[BEEF-vdW] Pt5Au (P4/mmm, No. 123), (001)-plane biaxial strain: +2.4%, cell clamped out of plane: calculated energy gap = 0.0 eV
[GW (G0W0 from r2SCAN)] MgGeO3 (C2/m, No. 12): calculated energy gap = 5.7 eV [experimental value: MgGeO3 (Pbca): optical gap = 5.68 eV (polycrystal, 295 K, diffuse reflectance)]
[DFT (PBEsol)] Y2NBi (P4/nmm, No. 129): calculated energy gap = 0.0 eV
[DFT (r2SCAN)] Rb2YGaBr6 (R-3, No. 148): calculated energy gap = 3.6 eV